{"compound": "InCuTiZr", "space_group": "P4mm, #99", "method": "MACE-MPA-0 (machine-learned potential)", "V/N [Å³/atom]": 18.3}
{"compound": "delafossite AgAlO2", "space_group": "R-3m", "system": "at 1.5 GPa", "method": "PBEsol", "remark": "without LO-TO splitting", "highest optical phonon frequency at Γ [cm-1]": 702, "measured": "AgAlO2 (3-layer polytype, R-3m) at ambient pressure: highest zone-centre phonon = 711 cm⁻¹ (powder, Raman)"}
{"compound": "AuBaSi", "space_group": "P-6m2, #187", "method": "HSE06", "calculated bandgap energy [eV]": 0.00}
{"compound": "Ti₅Si", "space_group": "R32, #155", "method": "MACE-MPA-0 (machine-learned potential)", "V/N [Å³/atom]": 16.0}
{"compound": "Ag₂BeGeTe₃Se", "space_group": "P1, #1", "system": "+1.5% isotropic strain within the (001) plane", "method": "SCAN", "calculated smallest valence-to-conduction band gap at the same k-point [eV]": 0.666}
{"compound": "zircon-type yttrium vanadate", "method": "PET-OMAD-S (machine-learned potential)", "arithmetic mean of the Voigt and Reuss shear moduli [GPa]": 49.50, "E_Hill [GPa]": 132.1, "elastic stiffness constant C11 [GPa]": 238.7, "elastic stiffness constant C12 [GPa]": 49.75, "elastic stiffness constant C13 [GPa]": 83.82, "elastic stiffness constant C33 [GPa]": 306.4, "measured": "Young's modulus = 133 GPa, C11 = 244.5 GPa (zircon, 300 K, ultrasonic), C12 = 48.9 GPa, C13 = 81.2 GPa, C33 = 313.7 GPa (zircon, 300 K, ultrasonic)"}
{"compound": "HfTiSi2S8", "space_group": "I-4m2", "system": "-2.25% uniaxial strain along [100]", "method": "r2SCAN+D3(BJ)-ATM", "εs": 17.3}
{"compound": "Na2MgI4", "space_group": "I4/mmm", "method": "LAK", "formation energy from the elements [eV/atom]": -1.30}
{"compound": "MgZnO2", "space_group": "Cmmm", "method": "r²SCAN", "a [Å]": 7.767, "lattice constant b [Å]": 7.780, "cell length c [Å]": 3.269, "ρ [g/cm^3]": 4.092, "mean distance to the closest neighbouring atom [Å]": 1.946, "minimum first-shell distance around Zn [Å]": 1.957}
{"compound": "TiGeN₂O", "space_group": "Cc, #9", "method": "SevenNet-0 (machine-learned potential)", "V/N [Å³/atom]": 15.8}
{"compound": "Zn₂Sn₂AsBi₂Sb", "space_group": "P1, #1", "method": "SevenNet-l3i5 (machine-learned potential)", "V/N [Å³/atom]": 32.5}
{"compound": "MgPb₄S₃Se₂", "space_group": "I4mm, #107", "method": "PBEsol", "calculated bandgap energy [eV]": 0.52}
{"compound": "Ag₂SiS₃", "space_group": "Cc, #9", "system": "uniaxially strained by -2% along [010]", "method": "r²SCAN", "softest optical mode frequency at q = 0 (negative if unstable) [cm-1]": 25.17, "average ε∞": 6.267, "directionally averaged long-wavelength refractive index": 2.503}
{"compound": "Mg₂SeTe", "space_group": "I-42d, #122", "method": "vdW-DF-cx", "remark": "doubtful: it includes the strain energy of another functional's geometry", "formation energy from the elements [eV/atom]": -1.04}
{"compound": "WZrS₂Te₂", "space_group": "P3m1, #156", "method": "vdW-DF2", "mean density of states in a window of roughly ±0.2 eV centred on EF [states/eV per atom]": 0.371}
{"compound": "Ru₃Si₂", "space_group": "P-3m1, #164", "method": "PBEsol", "formation energy from the elements [eV/atom]": -0.35}